How well do first-principles methods describe RbTmS2 (R-3m)?

Lattice constant c. Measurements give 22.838 Å. Calculations give 22.51 Å with DFT-PBEsol.

Volume. Experiment gives 26.64 Å³/atom (293 K, diffraction). Calculations give 26.04 Å³/atom with r²SCAN+rVV10 and 26.9 Å³/atom with DFT-PBE.

Lattice constant a. Experiment gives 4.02 Å (293 K, diffraction). Calculations give 4.002 Å with DFT-PBEsol.